Calculations on SnSiO4 (Pc) with r2SCAN meta-GGA (remark: doubtful) yield a directionally averaged hole effective mass (harmonic mean) of 4.483 m_0.
Calculations on GeBi2Se2Te2 (R-3m) with MACE-MPA-0 (machine-learned potential) (remark: doubtful: it includes the strain energy of another functional's geometry) yield a formation energy of -0.05 eV atom⁻¹.
Calculations on GeSi2O6 (C222) with HSE06@PBE yield a theoretical E_g of 6.66 eV.
With DFT (PBEsol), we obtain for MgO (P42/mnm) a C33 of 201.7 GPa, a C44 of 44.56 GPa and a Voigt-Reuss-Hill Poisson ratio ν_VRH of 0.361. In the lab, MgO (Fm-3m) shows a Poisson's ratio of 0.18 (295 K, Voigt-Reuss-Hill average of measured elastic constants).
With DFT (PBEsol), we obtain for PbCdSSe (R3m) a directionally averaged hole effective mass (harmonic mean) of 0.541 m_0.
With PBE+D3(BJ), we obtain for Ba4Zn2AsPBi2 (Cm) (+1.5% biaxial strain parallel to (001)) an electron effective mass of 0.62 m_0.
With r2SCAN meta-GGA, we obtain for Ga3Al4P7 (R3m) (R3m-type order, 43% pairs of dissimilar atoms) a lattice parameter a of 3.867 Å, a c of 66.28 Å, a calculated density of 3.099 g/cm^3 and an average nearest-neighbor distance of 2.367 Å.
With PET-MAD-S 1.6+D3(BJ) (machine-learned potential), we obtain for a 2D sheet of LaOBiS2 (biaxial strain ε_∥ = +1%) a strain energy E_s of 2.114 meV per atom and an average in-plane stress (tensile positive) of 2.038 N/m.
With PET-OMat-S (machine-learned potential), we obtain for CdHgSSe (P3m1) a bulk elastic modulus of 46 GPa.
Calculations on FePtPdNi (Pmmm) (+2% uniaxial strain parallel to [010]) with DFT (PBE) yield an electronic density of states near the Fermi level (within about 0.2 eV) of 0.802 states/eV per atom, a Fermi-surface average of v_F of 3.168 10⁵ m/s, a spin polarization near the Fermi level of -57.99 %, a largest atomic spin magnetic moment of 3.295 Bohr magnetons, a strain energy E_s of 2.921 meV per atom and a σ_uniaxial (tensile > 0) of 3.337 GPa.
With r2SCAN+D3(BJ), we obtain for 1T-PtTe2 an electronic density of states near the Fermi level (within about 0.2 eV) of 0.393 states/eV per atom and a Fermi-surface average of v_F of 5.549 10⁵ m/s.
Calculations on K4CdP2 (R-3m) with DFT (PBEsol) yield a volume per atom of 35.1 A^3/atom.
With PET-OMat-S (machine-learned potential), we obtain for In2PSb (P3m1) a formation energy of -0.11 eV atom⁻¹.
With SevenNet-l3i5 (machine-learned potential), we obtain for YSc3AlInAs6 (Pmm2) a volume per atom of 21.8 A^3/atom.
With DFT (PBE), we obtain for akimotoite (MgSiO3) (R-3) a lattice parameter a of 4.796 Å, a c of 13.73 Å, a calculated density of 3.655 g/cm^3, an average nearest-neighbor distance of 1.836 Å, a min. Si–1NN distance of 1.792 Å and a maximum distance from Si to its first-shell neighbors of 1.852 Å. Measurements on it find a = 4.729, c = 13.561 Å (single crystal, single-crystal X-ray diffraction) and a density of 3.8 g/cm³ (akimotoite).
Calculations on Zn5Ge (R32) (+0.75% biaxial strain in the (0001) plane) with DFT (PBE) (remark: doubtful) yield an electronic density of states near the Fermi level (within about 0.2 eV) of 0.234 states/eV per atom and a strain energy E_s of 0.804 meV per atom.
Calculations on MnFeCo3Ni3 (P4mm) with DFT-LDA (remark: doubtful: it includes the strain energy of another functional's geometry) yield a formation energy of 0.08 eV atom⁻¹.
Calculations on Ga3AlP4 (Amm2) (+0.75% biaxial strain in the (001) plane) with DFT (PBEsol) yield a maximum distance from Al to its first-shell neighbors of 2.367 Å and a strain component in the direction normal to (001) of -0.698 %.
Calculations on SnSi4C2Ge3 (Cm) (-2% uniaxial strain parallel to [001]) with SevenNet-l3i5 (machine-learned potential) yield a volume per atom of 17.5 A^3/atom.
Calculations on double perovskite Cs2CuBiCl6 (Fm-3m) with DFT (PBEsol) yield a lattice parameter a of 10.37 Å, a calculated density of 4.480 g/cm^3, an average nearest-neighbor distance of 2.730 Å, a min. Cl–1NN distance of 2.464 Å and a maximum distance from Cl to its first-shell neighbors of 2.718 Å.
Calculations on WCrB8 (C2/m) (-1.5% biaxial strain parallel to (100)) with DFT (PBE) yield a theoretical E_g of 0.00 eV.
With PBE0, we obtain for Sc3Si2N3O4 (I-4m2) (at 10 GPa) a theoretical E_g of 3.40 eV.
Calculations on BaAg2O2 (I4_1/amd) (+1% biaxial strain parallel to (110)) with DFT (PBEsol) (remark: doubtful: the differences between the cells may be largely numerical noise or rounding) yield an electron effective mass of 0.96 m_0.
Calculations on Cd2STe (P3m1) (+1% biaxial strain parallel to (0001)) with PET-OMat-S (machine-learned potential) (remark: without LO-TO splitting) yield a highest-frequency Γ mode without LO–TO splitting of 239 cm⁻¹.
With SevenNet-0+D3(BJ) (machine-learned potential), we obtain for α-Rh2O3 (-0.8% biaxial strain parallel to (0001)) a softest optical mode frequency at q = 0 (negative if unstable) of 106.5 cm⁻¹.
Calculations on 2H-WS2 (P6_3/mmc) with DFT-LDA yield a volume per atom of 16.9 A^3/atom. Experiment gives WS2 (P63/mmc) a volume of 17.68 Å³/atom (diffraction).
Calculations on Na6PbWO8 (P2) with r2SCAN meta-GGA (remark: doubtful: it includes the strain energy of another functional's geometry) yield a formation energy of -1.88 eV atom⁻¹.
With DFT (PBE), we obtain for chrysoberyl (BeAl2O4) (sheared by +1.12% between the [001] and [100] axes) an average nearest-neighbor distance of 1.704 Å, a min. O–1NN distance of 1.578 Å and a maximum distance from O to its first-shell neighbors of 1.913 Å.
Calculations on Hf2ZrNbO8 (P-4m2) with MACE-MPA-0 (machine-learned potential) yield a volume per atom of 11.3 A^3/atom.
Calculations on InGa3Se4 (P3m1) (-1% biaxial strain parallel to (0001)) with HSE06+D3(BJ) yield a theoretical lowest direct band-gap energy E_dir of 1.613 eV.
Calculations on SrTiO3 (R3m) (cell parameters taken from BaTiO3) with WC yield a directionally averaged hole effective mass (harmonic mean) of 1.419 m_0.
With HSE06 hybrid DFT, we obtain for zinc-blende SnC (external pressure of 8 GPa) a theoretical E_g of 1.83 eV.